First-principles data

1. cubic Cs3AlF6 [Fm-3m], -1% uniaxial strain along [110]: PET-MAD-S 1.6 (machine-learned potential) volume 19.8 Å³/atom [expt.: unstrained Cs3AlF6 (Fm-3m): volume = 20.26 Å³/atom (diffraction)]
2. GaTe (gallium telluride), 2D sheet, ε_biax = -0.75% in plane: rev-vdW-DF2 hole mass (harmonic mean over directions) 2.296 m_e, energy relative to the unstrained cell 0.936 meV/atom, mean in-plane stress, positive in tension -0.553 N/m
3. Ge5C3 [P-43m]: GFN1-xTB (tight binding) lowest optical phonon at the zone centre (negative if imaginary) 113.3 cm⁻¹
4. zinc-blende HgSe [F-43m], -1.2% biaxial strain in the (111) plane: MACE-MPA-0 (machine-learned potential) lowest optical phonon at the zone centre (negative if imaginary) 106.6 cm⁻¹
5. ordered Ba0.5Sr0.5Ti0.5Zr0.5O3 [F-43m]: DFT-PBEsol (remark: without LO-TO splitting) highest zone-center phonon 805 cm-1
6. Fe4Co3Ni [I4/mmm]: PET-OMat-S (machine-learned potential) bulk modulus 168 GPa
7. PtPdTeSe3 [Pc], biaxial ε_∥ = +1%, (001) plane: DFT (LDA) calculated band gap 0.00 eV
8. ordered Sn0.5Ge0.5 [I-4m2], biaxial ε_∥ = -0.5%, (110) plane: DFT-PBE volume 23.6 Å³/atom
9. B32 lithium aluminide: DFT-PBEsol density of states within about 0.2 eV of the Fermi level 0.178 states/eV per atom, mean Fermi velocity 5.497 10⁵ m/s
10. tetragonal lead titanate [P4mm], -1.5% [001] uniaxial strain: GLLB-SC calculated smallest direct gap 4.231 eV
11. In4B3P7 [Cm]: DFT-PBE density 4.419 g/cm³, mean distance to the nearest neighbour 2.177 Å, lattice constant a 16.84 Å, lattice constant b 3.693 Å, lattice constant c 9.291 Å, β of the conventional cell 112.8 °
12. WNbO4 [P-6m2], -1% biaxial strain in the (0001) plane: PBE+D3(BJ) lattice constant a 2.863 Å, lattice constant c 9.899 Å, density 8.051 g/cm³, mean distance to the nearest neighbour 2.050 Å, shortest distance from W to its first shell of neighbours 2.053 Å, longest distance from W to its first shell of neighbours 2.053 Å
13. Zr2TiMoSi8 [P2], +1% uniaxial strain along [100]: DFT-PBE volume 15.3 Å³/atom
14. ordered Cd0.75Zn0.25S [P-43m], P = 4.5 GPa: Stillinger-Weber (force field) volume 22.1 Å³/atom
15. RhCo3 [P-6m2], P = 20 GPa: LAK calculated band gap 0.00 eV
16. NiInSi [I4mm]: rev-vdW-DF2 density of states within about 0.2 eV of the Fermi level 0.534 states/eV per atom, mean Fermi velocity 7.826 10⁵ m/s
17. Ga3V3As8 [P-6]: DFT-PBEsol magnetic moment 0.06 μB/atom
18. Pb2CGe [R3m]: DFT-r2SCAN volume 22.2 Å³/atom
19. Hf3S4Se2 [P-3m1], strained +1.5% in shear between [0001] and [1-100]: PBE+D3(BJ) energy relative to the unstrained cell 0.212 meV/atom, shear stress 0.208 GPa
20. ordered Sc0.25In0.5Ga0.25N [Cm], P = 7.5 GPa: revTPSS volume 13.8 Å³/atom
21. cubic aluminum nitride [F-43m]: DFT-HSE06 calculated smallest direct gap 5.543 eV [expt.: AlN (F-43m): smallest direct gap = 5.93 eV (film, spectroscopic ellipsometry)]
22. YIn2AlO6 [R3]: HSE06@PBE calculated smallest direct gap 3.965 eV
23. Y3Sc4N7 [R-3m], R-3m order with 14% unlike pairs: HSEsol calculated smallest direct gap 1.560 eV
24. GaBP2 [R3m]: PET-MAD-S 1.6 (machine-learned potential) elastic constant C44 73.58 GPa, Poisson's ratio (Hill average) 0.213, Vickers hardness (empirical estimate) 12.24 GPa, longitudinal speed of sound in a polycrystal 7.688 km/s, transverse speed of sound in a polycrystal 4.642 km/s, elastic Debye temperature 609.9 K